rocksalt lead selenide; DFT-PBEsol; unit-cell parameter a: 6.098 Å; density: 8.384 g/cm³; average nearest-neighbor distance: 3.049 Å; average nearest-neighbor distance around Se (CN = 6): 3.049 Å; vs experiment: a = 6.124 Å (halite, 298 K), density 8.1 g/cm³ (clausthalite, 288 K)
CsKF2 in P4/mmm, tetragonal, Sr-for-Cs substitution (Sr_Cs), substituted fraction x = 1/8; PET-OMat-S+D3(BJ) (machine-learned potential); ΔE_sub: -1.34 eV
PbCdTe2 in R-3m, rhombohedral; MACE-MPA-0 (machine-learned potential); V/N: 31.9 A^3/atom
wurtzite mercury telluride(11-20) slab, film thickness 4.6 Å; DFT-HSE06; theoretical direct gap Eg,dir: 2.324 eV; vs experiment: bulk HgTe (F-43m): band gap 0.0 eV (300 K)
ZrTi2N3(10-10) slab in P-3m1, trigonal, film thickness 5.4 Å; rev-vdW-DF2 (remark: doubtful: it includes the strain energy of another functional's geometry); surface energy σ: 3.00 J/m^2
BiIn2SbTe6, two-dimensional structure; PBEsol+D3(BJ) (remark: doubtful); CBM depth below vacuum: 5.18 eV
OsO2 in P42/mnm, neutral Os vacancy, 24-atom cell, O-rich; SevenNet-l3i5 (machine-learned potential); defect formation enthalpy ΔHf: -1.87 eV
KNaH2S2 in Pm, monoclinic, neutral H vacancy (V_H) (site 2 of 2), supercell size: 36 atoms; DFT-PBE; theoretical largest gap near EF: 2.612 eV; theoretical energy gap between occupied and unoccupied states: 0.195 eV
LaNiBN in P4/nmm, (100) surface, 3.7 Å film; DFT (LDA); E_vac − EF: 3.00 eV
vanadium dioxide (VO2), (100) thin film, approx. thickness 9 Å, S instead of the outermost O; DFT-PBE; E_vac − EF: 5.89 eV
4H-silver in P6_3/mmc, hexagonal, substitutional Pt impurity (Pt_Ag) (site 2 of 2), x_Pt = 25%; DFT-PBE; DOS within ~0.4 eV of EF: 0.357 states/eV per atom
dibarium nitride (Ba2N) in R-3m, rhombohedral; DFT-PBEsol; DOS within ~0.2 eV of EF: 0.664 states/eV per atom; mean magnitude of the group velocity on the Fermi surface: 2.785 10⁵ m/s
cubic cadmium fluoride(111) slab, film thickness 9.3 Å; DFT-r2SCAN; surface energy σ: 0.48 J/m^2
ScVGe4(110) slab in F222, orthorhombic, film thickness 6.5 Å; DFT-PBEsol; average nearest-neighbor distance: 2.544 Å; film thickness t from the outermost nuclear positions: 5.785 Å; shortest interatomic distance d_min: 2.491 Å
Li4SeSO8 in P-1; DFT-r2SCAN; E_form: -1.80 eV per atom
CoPdNi in P3m1; DFT-PBE; DOS within ~0.4 eV of EF: 1.174 states/eV per atom; spin polarisation of the electronic states near the Fermi level: -65.98 %; max. atomic spin moment ms: 1.862 Bohr magnetons
NiRuCuAl in F-43m, Ga substituting for Ni, 1 in 8; DFT-PBE; total magnetic moment per cell: 4.345 Bohr magnetons; max. atomic spin moment ms: 0.374 Bohr magnetons
CdHgZnTe3(11-20) slab in P3m1, trigonal, film thickness 9.0 Å; HSEsol; CBM depth below vacuum: 3.78 eV
GeSiO4 in Cc, neutral Si-on-Ge antisite (site 1 of 2), 24-atom cell, from the pure elements; PET-OMat-S+D3(BJ) (machine-learned potential); defect formation enthalpy ΔHf: -3.53 eV
SnGe2O6(001) slab in C2/c, monoclinic, film thickness 8.0 Å; DFT-PBEsol; CBM depth below vacuum: 6.00 eV
paradamite (HZn2AsO5); DFT-r2SCAN (remark: doubtful: it includes the strain energy of another functional's geometry); E_form: -1.48 eV per atom; vs experiment: HZn2AsO5 (Pnnm): formation enthalpy -1.614 eV/atom (powder, 298.15 K, acid-solution calorimetry in 5 N HCl)
Ru2PAs in Pmc21, (010) surface, 19.5 Å film; DFT-PBE; DOS within ~0.2 eV of EF: 0.546 states/eV per atom
MgSiAsP in I2_12_12_1, orthorhombic; DFT-PBEsol; density: 2.995 g/cm³; average nearest-neighbor distance: 2.355 Å; unit-cell parameter a: 5.786 Å; lattice parameter b: 5.872 Å; lattice constant c: 10.33 Å; average nearest-neighbor distance around P (CN = 2): 2.258 Å
magnesium tantalate (MgTa2O6) in P4_2/mnm, tetragonal; DFT-PBEsol; V/N: 11.4 A^3/atom; vs experiment: volume 11.38 Å³/atom (diffraction)